Calculated properties

formula & space group & case & theory & result & measured \\
\hline
Cu$_2$BaSi & P6$_3$/mmc & - & TM & density of states within about 0.2 eV of the Fermi level 0.413 states/eV per atom & - \\
VCoFe & P4/nmm & - & DFT (LDA) & net moment 0.66 μB per atom & - \\
Al$_7$P$_4$As$_3$ & R3m & - & DFT-r2SCAN & density 2.969 g/cm³; mean distance to the nearest neighbour 2.393 Å; lattice constant a 3.930 Å; lattice constant c 67.42 Å; mean distance from the Al site to its 4 nearest neighbours 2.408 Å & - \\
ReMo$_3$S$_6$Te$_2$ & Cm & at 2 gigapascals & r2SCAN+D3(BJ) & lattice constant a 25.86 Å; lattice constant b 3.208 Å; lattice constant c 5.598 Å; density 6.703 g/cm³; mean distance to the nearest neighbour 2.438 Å; shortest distance from Re to its first shell of neighbours 2.357 Å & - \\
Pd8Li & I4/mmm & - & HSE03 & theoretical band gap 0.00 eV & - \\
Rb4NaH5 & R-3m & - & SevenNet-0 (machine-learned potential) & shear modulus (Hill average) 3.41 GPa; Young's modulus (Hill average) 9.47 GPa; elastic constant C11 18.37 GPa; elastic constant C12 15.09 GPa; elastic constant C13 9.97 GPa; elastic constant C33 22.30 GPa & - \\
TaRb$_2$Br$_6$ & Fm$\bar{3}$m & with the lattice vectors of Cs$_2$TaBr$_6$ & WC & Poisson's ratio (Hill average) 0.246; longitudinal speed of sound in a polycrystal 1.969 km/s; transverse speed of sound in a polycrystal 1.143 km/s; elastic Debye temperature 117.8 K & - \\
SiC & Pnnm & - & SevenNet-0 (machine-learned potential) & volume 10.8 Å³ per atom & SiC (24-layer polytype, R3m): volume 10.37 Å³/atom (diffraction) \\
CdLaPSe & R$\bar{3}$m & with the lattice vectors of LaCdPS & SevenNet-0 (machine-learned potential) & shear modulus (Hill average) 20.53 GPa; Young's modulus (Hill average) 56.30 GPa; elastic constant C11 106.4 GPa; elastic constant C12 71.19 GPa; elastic constant C13 60.35 GPa; elastic constant C33 76.81 GPa & - \\
AgSn & Cmmm & - & MS1 & energy of formation 0.07 eV per atom & - \\
LiInGeS4 & I-4 & - & DFT-PBEsol & density 3.278 g/cm³; mean distance to the nearest neighbour 2.286 Å; lattice constant a 5.805 Å; lattice constant c 9.698 Å; mean distance from the Li site to its 4 nearest neighbours 2.430 Å & - \\
Sc4RhAu2Ga & R-3m & at 6 GPa & vdW-DF3-opt1 & density of states within about 0.2 eV of the Fermi level 0.649 states/eV per atom & - \\